Computed values

When Ga6ON5 in P3m1 is calculated with r²SCAN, the contrast of the reflectance between polarisations at 555 nm is 5 points.
We ran r²SCAN on the (010) surface plane of calcium niobium oxide CaNb₂O₄ in Pbcm and found that its surface energy is 1.36 J/m2.
Experimentally, PbHfO3 (perovskite, Pbam) has a band gap of 3.4 eV (optical measurement). We ran HSE on PbHfO3 in R3c and found that its theoretical band gap is 4.08 eV.
When lead in P6₃/mmc (spin-orbit: if heavy) is calculated with Eliashberg theory (on r²SCAN's linear response, with PBEsol's spin-orbit correction), the coherence length without defects in r2SCAN, with any correction for spin-orbit coupling is 27 nm, the spread of the superconducting gap over the Fermi surface in r2SCAN, with any correction for spin-orbit coupling is 15 % and the product of λ and the phonons' mean square energy in r2SCAN, with any correction for spin-orbit coupling is 55 meV².
We ran r²SCAN+rVV10 on the lithium copper bismuth telluride LiCu₃Bi₈Te₂ in R3m and found that its formation energy is -0.10 eV/atom.
We ran the Bethe-Salpeter equation (on r²SCAN's bands, from G0W0's gap) on RbErSbF₇ in Cmcm (gap: G0W0) (remark: 4f levels left out) and found that its theoretical photon energy of the first bright exciton (counted from G0W0's gap) is 6.22 eV.
When half-Heusler LiAlGe (temperature: 300) is calculated with r²SCAN, the lattice thermal conductivity along c at 300 K by the Boltzmann equation in r2SCAN is 18.78 W/(m K) and the rise in the lattice thermal conductivity in r2SCAN at 300 K with one isotope of each element is 5.5 %.
When In2PS in P4/mmm (spin-orbit: if heavy) is calculated with r²SCAN, the resistivity at 300 K of a square wire 8 nm wide in r2SCAN, with any correction for spin-orbit coupling is 23.6 μΩ cm.
When the potassium barium hafnium telluride KBa₂HfTe₅ in Cmcm is calculated with r²SCAN+rVV10, the density is 6.14 g/cm³, the energy above competing phases is -12 meV/atom, the cohesive energy is 4.24 eV/atom and the states at Fermi level is 0.11 per eV per atom.
When K0.5Bi0.5TiO3 (alloy, P4mm) is measured, the optical gap is 3.01 eV (ceramic, direct-gap Tauc plot, UV-visible Tauc plot). We ran HSE on the potassium bismuth titanium oxide KBiTi₂O₆ in I4mm and found that its theoretical band gap is 4.07 eV.
When CsSrAsSe₄ in P2₁2₁2₁ is calculated with HSE, the theoretical band gap is 2.24 eV.
We ran r²SCAN on the manganese nickel arsenide MnNiAs in P4/nmm and found that its magnetic moment is 0.00 μB/atom.
When FeCo₄Al₃ intermetallic in P4/mmm is calculated with r²SCAN, the density is 6.79 g/cm³, the energy above competing phases is 21 meV/atom, the cohesive energy is 4.74 eV/atom and the states at Fermi level is 0.23 per eV per atom.
We ran r²SCAN on Tb₇P₂S₆ in Fm3̄m and found that its shear modulus is 57 GPa and its Young's modulus is 139 GPa.
We ran DD-RSH-CAM with spin-orbit coupling on AlRhO3 in R3c and found that its theoretical band gap is 4.41 eV.
When antiperovskite Nd₃InN in Pm3̄m is calculated with r²SCAN, the shear modulus is 57 GPa and the Young's modulus is 138 GPa.
When the strontium hafnium tantalum oxide Sr₂HfTa₃O₇ in I4mm is calculated with r²SCAN, the formation energy is -2.81 eV/atom.
We ran r²SCAN, with a whole hole on (OF₂)(PF₅) in Amm2 (element: O, hole: whole) and found that its first inflection of the O K edge with a whole hole is 533.7 eV, its first peak of the O K edge with a whole hole is 534.3 eV, its cross-section at the first peak of the O K edge with a whole hole is 11.081 Mb and its tallest peak of the O K edge with a whole hole is 534.3 eV.
We ran r²SCAN+rVV10 on the (311) surface plane of barium magnesium tantalum oxide Ba₂MgTaO₆ in Fm3̄m and found that its surface energy is 1.18 J/m2.
When the (213̄0) surface plane of beryllium telluride in P6₃mc is calculated with r²SCAN, the surface energy is 0.46 J/m2.
We ran r²SCAN on beryllium silicate in I4̄2d (temperature: 300) and found that its lattice thermal conductivity in its best direction at 300 K by the Boltzmann equation in r2SCAN is 85.62 W/(m K), its mean lattice thermal conductivity with one isotope of each element at 300 K by the Boltzmann equation in r2SCAN is 86.26 W/(m K), its share of the heat-carrying phonons' scattering that is by four-phonon collisions at 300 K by the Boltzmann equation in r2SCAN is 1.9 %, its free path beyond which half of the heat is carried at 300 K by the Boltzmann equation in r2SCAN is 124.7 nm, its lattice thermal conductivity along a at 300 K by the Boltzmann equation in r2SCAN is 85.62 W/(m K) and its lattice thermal conductivity along b at 300 K by the Boltzmann equation in r2SCAN is 85.62 W/(m K).
We ran derived from harmonic phonons (r²SCAN+U, with PBEsol+U's Born charges) on the lithium chromium fluoride Li₃CrF₆ in R3 and found that its harmonic heat capacity per volume at 298 K by r2SCAN+U is 3.43 MJ/(m³·K).
In the lab, RaF2 (Fm-3m) shows a density of 6.75 g/cm³ (C1). We ran PBE0 on fluorite-type radium fluoride and found that its theoretical least direct gap is 8.83 eV, its theoretical band gap with spin-orbit coupling is 8.34 eV, its density is 6.70 g/cm³ and its energy above competing phases is -895 meV/atom.
When CoCu₃Be₄ intermetallic in Im3̄m is calculated with r²SCAN, the density is 6.34 g/cm³, the energy above competing phases is 2 meV/atom, the cohesive energy is 4.11 eV/atom and the states at Fermi level is 0.22 per eV per atom.